Calculated properties

## TiHfSr₂O₆ (Amm2, No. 38)
PBE results
remark: without LO-TO splitting
highest optical phonon frequency at Γ: 748 cm⁻¹

## V₃Sr₂O₉ (Cc, No. 9)
PBE+U results
formation energy: -2.82 eV atom⁻¹

## AlGa₂Sc₃N₆ (Cm, No. 8), (100) in-plane biaxial strain of -0.8%
PBE results
cell length a: 11.83 Å
b: 3.348 Å
lattice constant c: 7.761 Å
density: 4.220 g/cm^3
average distance from each atom to its closest neighbor: 1.980 Å
shortest Sc nearest-neighbour distance: 2.046 Å

## Pd₃CoGe₂Si₂ (Pm, No. 6)
WC results
remark: doubtful: it includes the strain energy of another functional's geometry
formation energy: -0.51 eV atom⁻¹

## C15 Al₂Lu, +1.5% biaxial (001) strain at constant perpendicular cell length
revPBE results
density of states N(E) averaged over approximately E_F ± 0.2 eV: 0.578 states/eV per atom

## WNbSe₄, two-dimensional (2D) nanosheet
PBE+rVV10L results
work function Φ: 5.37 eV

## HfSiO4 (Fmmm), -2.4% uniaxial strain along [010]
PBEsol results
hole effective mass (harmonic mean over directions): 1.815 m₀
strain-induced change in total energy: 2.248 meV atom⁻¹
stress along the uniaxial loading direction (positive for tension): -1.194 GPa

## Zn₃CdS₂Se₂ (P3m1, No. 156), (0001) in-plane biaxial strain of -3.6%
Stillinger-Weber (force field) results
atomic volume: 21.4 A^3/atom

## Ru₂CaBaO₆ (Imm2, No. 44)
HSEsol results
calculated electronic band gap: 0.00 eV

## SbBiN₂O (Cc, No. 9)
PBEsol results
shortest N nearest-neighbour distance: 2.097 Å
longest N bond length in the first coordination shell: 2.382 Å

## Zr₅SiN₈ (F4̄3m, No. 216)
HSE06@PBE results
calculated electronic band gap: 1.94 eV

## Mn3Ga (Pm-3n)
revPBE results
calculated electronic band gap: 0.00 eV
experiment: Mn3Ga (tetragonal DO22, I4/mmm): band gap 0 eV (a metal, no gap)

## In₃PAsSb (Imm2, No. 44), (100) in-plane biaxial strain of +1.5%
PBE results
cell length a: 4.389 Å
b: 4.498 Å
lattice constant c: 19.03 Å
density: 5.056 g/cm^3
average distance from each atom to its closest neighbor: 2.695 Å
shortest Sb nearest-neighbour distance: 2.833 Å

## Fe3Pt4Ni5 (Pmmm), -1.2% uniaxial strain along [001]
r2SCAN results
net spin moment: 1.29 μ_B/atom

## AlSc₃N₄ (Cmmm, No. 65)
PBE results
bulk modulus: 202 GPa

## Ca₂BaF₆ (P3̄m1, No. 164), (0001) in-plane biaxial strain of +1.6%
PBE+D3(BJ) results
calculated electronic band gap: 6.71 eV

## HfMgO₃ (P4mm, No. 99)
MACE-MPA-0+D3(BJ) (machine-learned potential) results
remark: doubtful: the cell is unstable against strain in DFT
C11: 222.1 GPa
C12: 39.64 GPa
C13: 83.79 GPa
C33: 77.89 GPa
C44: -14.76 GPa

## β-Si3N4 (P63/m), +2.4% uniaxial strain along [0001]
GFN1-xTB (tight binding) results
atomic volume: 11.5 A^3/atom
experiment: unstrained Si3N4 (P63/m): volume 10.39 Å³/atom (150 K, diffraction)

## Ga₃AlIn₄N₇P (Pm, No. 6), (001) in-plane biaxial strain of +1.5%
PBE results
longest P bond length in the first coordination shell: 2.480 Å
lattice strain Δd/d_0 of the (001) planes: -1.173 %

## Ti₄C₃N (Pm3̄m, No. 221), ε = +3% along [001], all other strain components zero
PBE+D2 results
calculated electronic band gap: 0.00 eV

## CrNb₃N₄ (Imm2, No. 44), 6 GPa
PBEsol results
cell length a: 2.871 Å
b: 11.10 Å
lattice constant c: 4.943 Å
density: 8.154 g/cm^3
average distance from each atom to its closest neighbor: 2.125 Å
shortest Nb nearest-neighbour distance: 2.130 Å

## SnSiO₄ (Cmmm, No. 65), -1.6% [100] uniaxial strain
PBEsol results
atomic volume: 9.9 A^3/atom

## Ta2NbWS8 (P-1)
PBEsol results
atomic volume: 19.3 A^3/atom

## PtPd₂Fe (Pmmm, No. 47)
r2SCAN results
remark: doubtful: it includes the strain energy of another functional's geometry
formation energy: -0.14 eV atom⁻¹